DFT results

Formula  Symmetry  Case  Method  Result  measured
monoclinic GeSi3C  Cm  +3% biaxial strain in the (001) plane, other dimensions held  DFT (PBEsol)  density of states within about 0.2 eV of the Fermi energy 0.045 states/eV per atom; average of the two in-plane principal stresses (tension taken as positive) 7.271 GPa  -
hexagonal CuIn3  P63/mmc  -  DFT (PBEsol)  density of states within about 0.2 eV of the Fermi energy 0.379 states/eV per atom  -
TiNbCu4  F-43m  -  MS2  density of states within about 0.2 eV of the Fermi energy 1.647 states/eV per atom  -
rhombohedral Zr4C3N  R-3m  -  LDA+SOC  density of states within about 0.2 eV of the Fermi energy 0.169 states/eV per atom  -
orthorhombic ZrWC2  Pmm2  -2% uniaxial strain along [001]  DFT-LDA  density of states within about 0.2 eV of the Fermi energy 0.710 states/eV per atom; average Fermi velocity 3.156 10⁵ m/s; energy difference ΔE with respect to the unstrained lattice 5.410 meV per atom; σ (uniaxial, tension positive) -8.074 GPa  -
RuCoNi2  F-43m  -  DFT (PBE)  density of states within about 0.2 eV of the Fermi energy 1.392 states/eV per atom; average Fermi velocity 1.850 10⁵ m/s; spin polarization ratio near the Fermi energy -12.88 %; maximum spin magnetic moment on a single atom 1.850 μB  -
Ni6Ge2P  P-62m  +1% biaxial strain in the (0001) plane  DFT-LDA  density of states within about 0.2 eV of the Fermi energy 0.215 states/eV per atom; energy difference ΔE with respect to the unstrained lattice 1.094 meV per atom; average of the two in-plane principal stresses (tension taken as positive) 1.252 GPa  -
cubic bismuth arsenide  F-43m  -  WC  density of states within about 0.2 eV of the Fermi energy 0.467 states/eV per atom  -
tetragonal In3GaP4  I422  -  DFT (PBEsol)  density of states within about 0.2 eV of the Fermi energy 0.533 states/eV per atom  -
cubic CoCu  Pm-3m  at 10 GPa  DFT (PBE)  density of states within about 0.2 eV of the Fermi energy 0.764 states/eV per atom; average Fermi velocity 3.530 10⁵ m/s; spin polarization ratio near the Fermi energy -69.74 %; maximum spin magnetic moment on a single atom 1.407 μB  -
tetragonal Ru2ZrN3  I4/mmm  -  revTPSS  density of states within about 0.2 eV of the Fermi energy 0.479 states/eV per atom; spin polarization ratio near the Fermi energy -27.67 %; maximum spin magnetic moment on a single atom 0.582 μB  -
orthorhombic Ag3Sb  Pmm2  -  DFT-LDA  density of states within about 0.2 eV of the Fermi energy 0.274 states/eV per atom  -
rhombohedral HAsTe3  R-3  at 0.5 GPa  PBE+D4  density of states within about 0.2 eV of the Fermi energy 0.456 states/eV per atom  -
Pt3PdSi4  Pm  +1.5% uniaxial strain along [100]  DFT (PBEsol)  density of states within about 0.2 eV of the Fermi energy 0.242 states/eV per atom; energy difference ΔE with respect to the unstrained lattice 1.724 meV per atom; σ (uniaxial, tension positive) 2.534 GPa  -
orthorhombic Hf3CN2  Immm  on the lattice of Nb3CN2  LAK  density of states within about 0.2 eV of the Fermi energy 0.222 states/eV per atom  -
orthorhombic MoAg  Cmmm  -  DFT (PBEsol)  density of states within about 0.2 eV of the Fermi energy 0.673 states/eV per atom; average Fermi velocity 5.645 10⁵ m/s  -
rhombohedral HgIn  R-3m  -1.2% biaxial strain in the (0001) plane  LDA+SOC  density of states within about 0.2 eV of the Fermi energy 0.411 states/eV per atom; average Fermi velocity 12.38 10⁵ m/s  -
orthorhombic FeCoPdRh  Pmmm  on the lattice of FeCoPdNi  DFT (PBEsol)  density of states within about 0.2 eV of the Fermi energy 1.040 states/eV per atom; average Fermi velocity 3.146 10⁵ m/s; spin polarization ratio near the Fermi energy -3.99 %; maximum spin magnetic moment on a single atom 2.763 μB  -
SrFe2Bi2  I4/mmm  -  DFT (PBEsol)  density of states within about 0.2 eV of the Fermi energy 0.515 states/eV per atom; spin polarization ratio near the Fermi energy 3.12 %; maximum spin magnetic moment on a single atom 2.499 μB; orientationally averaged unscreened plasma frequency 3.353 eV; ab-plane unscreened plasma frequency 3.981 eV; ħω_p,c 1.429 eV  -
orthorhombic NiAl2  Immm  -0.8% biaxial strain in the (001) plane  RPBE  density of states within about 0.2 eV of the Fermi energy 0.285 states/eV per atom; average Fermi velocity 7.502 10⁵ m/s; energy difference ΔE with respect to the unstrained lattice 1.029 meV per atom; average of the two in-plane principal stresses (tension taken as positive) -1.155 GPa  -
La2Ag4PbGa  R-3m  -  DFT (PBEsol)  density of states within about 0.2 eV of the Fermi energy 0.289 states/eV per atom  -
D022 titanium trialuminide  -  -  DFT (PBE)  density of states within about 0.2 eV of the Fermi energy 0.446 states/eV per atom; average Fermi velocity 4.546 10⁵ m/s; orientationally averaged unscreened plasma frequency 4.205 eV; ab-plane unscreened plasma frequency 4.314 eV; ħω_p,c 3.979 eV; product of resistivity and electron mean free path, averaged over directions 14.43 10⁻¹⁶ Ω m²  -
Pd  Fm-3m  -  TPSS  density of states within about 0.2 eV of the Fermi energy 2.138 states/eV per atom; average Fermi velocity 2.870 10⁵ m/s  -
rhombohedral GeSiCSn  R3m  -  r2SCAN meta-GGA  density of states within about 0.2 eV of the Fermi energy 0.024 states/eV per atom  -
cubic Mn3Ge  Pm-3m  on the lattice of Ni3Ge  BLYP  density of states within about 0.2 eV of the Fermi energy 1.055 states/eV per atom; average Fermi velocity 1.947 10⁵ m/s; spin polarization ratio near the Fermi energy 61.71 %; maximum spin magnetic moment on a single atom 1.708 μB  Mn3Ge (P63/mmc): ordered moment 2.2 μB (for Mn, give or take 0.1, at 10 K, by polarised neutron diffraction, on a single crystal)
SrPbSn2Se6  P4/mmm  -  r2SCAN meta-GGA  density of states within about 0.2 eV of the Fermi energy 0.395 states/eV per atom  -
tetragonal InGaSe2  I4cm  -  r²SCAN+rVV10  density of states within about 0.2 eV of the Fermi energy 0.093 states/eV per atom  -
rhombohedral CuBiTe2  R-3m  -  WC  density of states within about 0.2 eV of the Fermi energy 0.324 states/eV per atom; average Fermi velocity 6.571 10⁵ m/s  -
hexagonal TaWSe4  P-6m2  -  DFT-LDA  density of states within about 0.2 eV of the Fermi energy 0.427 states/eV per atom  -
hexagonal LuRh3B2  P6/mmm  -  DFT (PBEsol)  density of states within about 0.2 eV of the Fermi energy 0.377 states/eV per atom  -
AlWMo  Imm2  at 4 GPa  DFT (PBE)  density of states within about 0.2 eV of the Fermi energy 0.631 states/eV per atom; average Fermi velocity 4.915 10⁵ m/s  -
hexagonal Zr3As  P63/mmc  -  DFT-LDA  density of states within about 0.2 eV of the Fermi energy 1.095 states/eV per atom  -